Simulation summary

DD-PBE0 run on Br1 F3 Sn2 [Cmcm], in the Sn2F3I lattice finished: theoretical smallest direct gap = 4.657 eV
PET-OMat-S (machine-learned potential) run on α-SnS [Pnma], (100) biaxial strain, ε = +3% finished: atomic volume = 27 Å3/atom; vs experiment: unstrained SnS (Pnma): volume = 24.19 Å³/atom (diffraction)
PET-OMat-S (machine-learned potential) run on MgAg2SnS4 [P-42m] finished: stiffness matrix element C44 = 22.04 GPa, isotropic Poisson ratio (VRH) = 0.357, isotropic aggregate VP = 4.197 km s⁻¹, transverse acoustic velocity vT in polycrystalline form = 1.979 km s⁻¹, θD from the mean sound velocity = 228.7 K
HSE run on Ag1 F8 Sr2 Y1 [I4/mmm] finished: atomic volume = 15 Å3/atom
PET-OMat-S (machine-learned potential) run on Al4 In1 P5 [R3m] finished: atomic volume = 22 Å3/atom
PET-OMAD-S (machine-learned potential) run on C6 Si5 Ti1 [R3] finished: softest optical mode frequency at q = 0 (negative if unstable) = 199.1 cm^-1
GFN1-xTB (tight binding) run on 4H-Ge [P6_3/mmc], initially P63/mmc finished: atomic volume = 24 Å3/atom; vs experiment: Ge (Fd-3m): volume = 22.64 Å³/atom (298 K, diffraction)
revTPSS run on Ga1 Ni2 Pd1 [P4/mmm] finished: mean density of states in a window of roughly ±0.2 eV centred on EF = 0.750 states/eV per atom, average electron speed at the Fermi level = 2.821 10⁵ m/s, spin polarisation near the Fermi level = -57.75 %, largest single-site spin moment (m_max) = 0.394 μB
GGA-PBEsol run on Ag1 N1 Pd1 Sr2 [P4/mmm] finished: E_form = -0.4 eV/atom
GGA-PBEsol run on Cu2 Mg1 S4 Si1 [Pmn2_1], (010) biaxial strain, ε = -1.2% finished: softest optical mode frequency at q = 0 (negative if unstable) = 55.94 cm^-1, ε∞ (isotropic average) = 6.917, static refractive index n(0) averaged over directions = 2.630
GGA-PBEsol run on Al1 As6 Ga3 In2 [P3m1] finished: E_form = -0.3 eV/atom
GGA-PBEsol run on Ca1 S3 Sr2 [P-3m1] finished: VRH shear modulus G = 36.33 GPa, Young's modulus E in the Hill approximation = 89.51 GPa, stiffness matrix element C11 = 100.7 GPa, stiffness matrix element C12 = 28.94 GPa, stiffness matrix element C13 = 36.94 GPa
GGA-PBEsol run on Sc3NiCu2 [P4/mmm] finished: atomic volume = 16 Å3/atom
HSE06+BSE run on MgLu2HfO6 [R-3], on the lattice of MgLa2HfO6 finished: refractive index at 589 nm including excitonic effects = 2.086
WC run on Cl4 F2 Ge1 Rb2 [C2/m] (remark: doubtful) finished: directional harmonic mean hole mass ⟨1/mh*⟩⁻¹ = 1.819 m₀
r²SCAN run on Ge1 Ni7 [Fm-3m], +3.6% biaxial strain parallel to (001), zero out-of-plane strain finished: mean distance to the closest neighbouring atom = 2.527 Å, minimum first-shell distance around Ge = 2.527 Å, longest Ge–neighbour distance in the first coordination sphere = 2.571 Å
WC run on Ca1 Cl6 La1 Na1 [P3] finished: E_form = -2.3 eV/atom
GGA-PBEsol run on RbAsCl3F [P1], -3% biaxial strain in the (001) plane finished: density = 2.713 g/cm3, mean distance to the closest neighbouring atom = 2.319 Å
LDA run on ZrCo2P2 [P-3m1], +2% uniaxial strain along [11-20] finished: mean density of states in a window of roughly ±0.2 eV centred on EF = 0.845 states/eV per atom
r²SCAN+D4 run on Cd3Hg3SeTe5 [Pmm2] finished: atomic volume = 34 Å3/atom
WC run on Ba1 Ca1 O6 Ti2 [Amm2] finished: E_form = -3.3 eV/atom
BEEF-vdW run on 3R graphite (C), shear strain of +2.25% between the [1-100] and [11-20] directions (remark: without LO-TO splitting) finished: highest-frequency Γ mode without LO–TO splitting = 1579 cm^-1; vs experiment: unstrained C (diamond, Fd-3m): highest zone-centre phonon = 1332 cm⁻¹ (single crystal, T2g, Raman)
HSE run on Ca6 Hf1 S6 Se2 [Fm-3m] finished: atomic volume = 25 Å3/atom
AM05 run on Ag3 Co2 [R-3m] finished: net magnetic moment μ = 0.7 μB per atom